Computed values

crystal, space group, system, method, result, experiment
CsCl-type nickel monoaluminide, -, -, EAM (force field), shear modulus (Hill average) 67.58 GPa; Young's modulus (Hill average) 177.9 GPa; energy relative to the CuPt type structure -219.9 meV/atom; Poisson's ratio (Hill average) 0.316; longitudinal speed of sound in a polycrystal 6.338 km/s; transverse speed of sound in a polycrystal 3.285 km/s, "shear modulus 71.5 GPa (polycrystal, 295 K), Young's modulus 188 GPa (B2, polycrystal, 298 K, stoichiometric), Poisson's ratio 0.31 (CsCl type (B2))"
MgNbFeAl, "F-43m, cubic", -, N12, shear modulus (Hill average) 52.61 GPa; Young's modulus (Hill average) 140.4 GPa; elastic constant C11 189.5 GPa; elastic constant C12 117.1 GPa; elastic constant C44 67.60 GPa, -
MoCo4Al5, "P4/mmm, tetragonal", -, HSE, shear modulus (Hill average) 126.0 GPa; Young's modulus (Hill average) 312.6 GPa; elastic constant C11 352.9 GPa; elastic constant C12 126.0 GPa; elastic constant C13 128.4 GPa; elastic constant C33 336.6 GPa, -
Sc3RuGa2Zn3, "P-62m, hexagonal", -, PET-OMat-S (machine-learned potential), shear modulus (Hill average) 35.85 GPa; Young's modulus (Hill average) 94.76 GPa; elastic constant C11 124.4 GPa; elastic constant C12 67.62 GPa; elastic constant C13 71.03 GPa; elastic constant C33 129.0 GPa, -
PAt3, R-3, on the lattice of AsAt3, rev-vdW-DF2, shear modulus (Hill average) 7.96 GPa; Young's modulus (Hill average) 17.10 GPa; elastic constant C11 22.28 GPa; elastic constant C12 1.31 GPa; elastic constant C13 1.07 GPa, -
MgAl2P2, "P63/mmc, hexagonal", keeping the MgIn2P2 lattice, PET-OMAD-S (machine-learned potential), shear modulus (Hill average) 25.60 GPa; Young's modulus (Hill average) 62.83 GPa; elastic constant C11 87.04 GPa; elastic constant C12 25.48 GPa; elastic constant C13 7.68 GPa; elastic constant C33 90.31 GPa, -
InPt5Pd2, I4/mmm, -, MACE-MPA-0 (machine-learned potential), shear modulus (Hill average) 56.38 GPa; Young's modulus (Hill average) 154.1 GPa; elastic constant C11 239.4 GPa; elastic constant C12 163.3 GPa; elastic constant C13 170.9 GPa; elastic constant C33 240.6 GPa, -
Mn2Fe3GaS8, "R-3m, rhombohedral", -, MACE-MPA-0 (machine-learned potential), shear modulus (Hill average) 32.47 GPa; Young's modulus (Hill average) 81.83 GPa; elastic constant C11 91.93 GPa; elastic constant C12 32.88 GPa; elastic constant C13 34.47 GPa; elastic constant C33 130.5 GPa, -